{"formula": "In₄Eu", "case": "film, in (110) orientation,, ≈9 Å thick, In → Tl substitution at the outermost In sites", "xc": "HISS", "work function [eV]": 3.63}
{"formula": "Ba2NiGe", "sg": "R3m", "case": "(11-20) surface, 8.5 Å film", "xc": "r²SCAN", "surface energy [J/m2]": 0.54}
{"formula": "tetragonal AlNi₅Se₂", "sg": "I4/mmm, no. 139", "case": "2D sheet, N = 3 layers", "xc": "r2SCAN+D3(BJ)", "density of states within about 0.2 eV of the Fermi level [states/eV per atom]": 0.456}
{"formula": "TaNb10", "sg": "C2/m", "case": "(100) surface, 16.2 Å film", "xc": "HSE", "work function [eV]": 3.97}
{"formula": "face-centered cubic Au", "case": "point defect Mg_Au, substituted fraction x = 1/27", "xc": "r2SCAN+SOC", "remark": "doubtful", "substitution energy [eV]": -1.52}
{"formula": "cubic V₇Ge", "sg": "Pm-3, no. 200", "case": "point defect Al_Ge, substituted fraction x = 1/4", "xc": "LDA", "remark": "doubtful: it includes the strain energy of another functional's geometry", "substitution energy [eV]": 1.02}
{"formula": "CrZnSF5", "sg": "P1", "case": "neutral Cr-on-Zn antisite (3-fold site), 32-atom cell", "xc": "r²SCAN", "net spin moment of the cell [μB]": 14, "largest spin moment on one atom [μB]": 2.602}
{"formula": "tetragonal CoLaGeN(100) slab", "sg": "P4/nmm, no. 129", "case": "3.8 Å slab", "xc": "PBEsol+SOC", "density of states within about 0.2 eV of the Fermi level [states/eV per atom]": 0.622, "largest spin moment on one atom [μB]": 0.922, "largest orbital moment on one atom, in size [μB]": 0.109}
{"formula": "WGeAs", "sg": "C2/m", "case": "neutral N interstitial, 36-atom cell, from the pure elements", "xc": "HSE", "remark": "doubtful: it includes the strain energy of another functional's geometry", "defect formation energy [eV]": 1.75}
{"formula": "orthorhombic AlAu₂Sr₂(100) slab", "sg": "Fdd2, no. 43", "case": "5.4 Å slab", "xc": "LDA", "work function [eV]": 2.35}
{"formula": "tetragonal RhRuCaAs₂(100) slab", "sg": "I-4m2, no. 119", "case": "8.2 Å slab", "xc": "GGA-PBEsol", "surface energy [J/m2]": 1.42}
{"formula": "orthorhombic SmAsTe", "sg": "Pnma, no. 62", "xc": "GGA-PBEsol", "volume [Å³/atom]": 25.6, "expt.": "volume = 25.89 Å³/atom (293 K, diffraction)"}
{"formula": "MoAs2", "sg": "C2/m", "case": "(110) surface, 9.1 Å film", "xc": "HSE", "density of states within about 0.2 eV of the Fermi level [states/eV per atom]": 0.375}
{"formula": "rhombohedral RuFrF₆", "sg": "R-3m, no. 166", "xc": "r²SCAN", "remark": "doubtful", "mean electron mass [m_e]": 5.76}
{"formula": "tetragonal TaZr₂Ge₂", "sg": "P4/mbm, no. 127", "xc": "r²SCAN", "density of states within about 0.4 eV of the Fermi level [states/eV per atom]": 0.443, "shear modulus (Hill average) [GPa]": 100.3, "Young's modulus (Hill average) [GPa]": 247.9, "elastic constant C11 [GPa]": 298.9, "elastic constant C12 [GPa]": 95.15, "elastic constant C13 [GPa]": 98.27}
{"formula": "tetragonal ZnAgSrSi₂(100) slab", "sg": "I-4m2, no. 119", "case": "8.5 Å slab", "xc": "HSE03", "theoretical band gap [eV]": 0.00}